Calculated properties

## Y2MgS3 (P-3m1)
MS0 results
remark: doubtful: it includes the strain energy of another functional's geometry
formation energy from the elements: -1.91 eV atom⁻¹

## ZrCu2S3 (C2/m)
r2SCAN+D3(BJ)-ATM results
formation energy from the elements: -1.09 eV atom⁻¹

## TaV4Mo5 (P4/mmm)
r2SCAN results
formation energy from the elements: -0.13 eV atom⁻¹

## MoV2Se6 (C2/m), sheet, layer number N = 1
rVV10 results
formation energy from the elements: -0.48 eV atom⁻¹

## double perovskite MoCoSr2O6 (I4/m)
r2SCAN results
formation energy from the elements: -2.56 eV atom⁻¹
lab value: formation enthalpy = -2423 kJ/mol (powder, 298.15 K, drop solution calorimetry)

## AuAgK4Br10 (P4mm)
PBEsol+D3(BJ) results
remark: doubtful: it includes the strain energy of another functional's geometry
formation energy from the elements: -1.18 eV atom⁻¹

## SnAuBa (P-6m2)
r2SCAN results
remark: doubtful: it relaxed to a cell whose proportions differ from the given one's by over 8%
formation energy from the elements: -0.78 eV atom⁻¹

## Cd3Mg2S3Se2 (R3m)
HSE06 results
formation energy from the elements: -1.06 eV atom⁻¹